DFT results

Formula, Space group, System, experiment, Theory, Remark, Result
Ti2Si3C5, "R3m, no. 160", -, -, rev-vdW-DF2, -, density 3.480 g cm⁻³; ⟨d_NN⟩ 1.813 Å; cell parameter a 2.981 Å; unit-cell edge length c 44.66 Å; avg. 1NN shell distance (Ti site) 1.969 Å
B2 CuPd, -, -, a = 2.99 Å (CsCl type), DFT-PBE, -, density 10.26 g cm⁻³; ⟨d_NN⟩ 2.615 Å; cell parameter a 3.019 Å; mean bond length between the Pd site and its 8 nearest neighbours 2.615 Å
ZrGeSi, "F222, no. 22", -, -, PET-OMat-S (machine-learned potential), -, atomic volume 17.6 Å3/atom
Hf3TiO8, Amm2, -, -, DFT (LDA), -, atomic volume 10.3 Å3/atom
Sc2GaAlO6, "P-6m2, no. 187", -1.5% uniaxial strain parallel to [1-100], -, DFT-r2SCAN, -, calculated energy band gap 3.88 eV
alpha-SnSe, "Pnma, no. 62", +1.5% uniaxial strain parallel to [100], "SnSe (Pnma): a = 11.515, b = 4.159, c = 4.451 Å (on the paper's own axes); unstrained SnSe (orthorhombic distorted rock salt, Pnma): density 6.18 g/cm³ (300 K)", rev-vdW-DF2, -, cell parameter a 11.85 Å; lattice parameter b 4.210 Å; unit-cell edge length c 4.411 Å; density 5.966 g cm⁻³; ⟨d_NN⟩ 2.783 Å; d_min(Se–first shell) 2.783 Å
Si6Ge5Sn, Cm, +1.5% shear strain between [010] and [100], -, PET-OMAD-S (machine-learned potential), -, total energy per atom referenced to zero strain 0.525 meV per atom; σ_shear 0.476 GPa
WTe2, Pmn21, -2% uniaxial strain along [010], "WTe2 (1T' monolayer, Pmn21): band gap 0.06 eV (monolayer, film, doped, ARPES)", r²SCAN+D3(BJ), -, calculated energy band gap 0.00 eV
Lu2CoIn3, "P6_3/mmc, no. 194", (0001)-layered antiferromagnetic order, -, DFT-PBEsol, -, density 10.11 g cm⁻³; ⟨d_NN⟩ 2.851 Å
Cd5HgSe3Te3, "Cm, no. 8", -0.5% uniaxial strain parallel to [100], -, Stillinger-Weber (force field), -, total energy per atom referenced to zero strain 0.142 meV per atom; uniaxial tensile stress (negative in compression) -0.289 GPa
GeHf3O8, Amm2, -, -, DFT-PBE, -, atomic volume 12.0 Å3/atom
fluorite-type Al2Cu, -, -, -, PET-OMat-S (machine-learned potential), without LO-TO splitting, highest optical phonon frequency at Γ 272 cm⁻¹
Pb2TiSnO6, "P4mm, no. 99", -, -, DFT (LDA), doubtful: it relaxed to a cell whose proportions differ from the given one's by over 8%, formation enthalpy -2.06 eV per atom
Ga3AlAsP2Sb, "Amm2, no. 38", -, -, DFT-r2SCAN, -, total-energy difference E − E(ordered Pmm2) -9.841 meV per atom
TiTaGe2, "Pmm2, no. 25", -, -, DFT-PBEsol, -, average DOS within approximately ±0.2 eV of the Fermi level 0.448 states/eV per atom; mean Fermi velocity ⟨v_F⟩ 5.714 10⁵ m/s
PtAl, "Pm-3m, no. 221", in the NiAl lattice, -, DFT-PBE, -, ⟨d_NN⟩ 2.505 Å; mean bond length between the Pt site and its 8 nearest neighbours 2.505 Å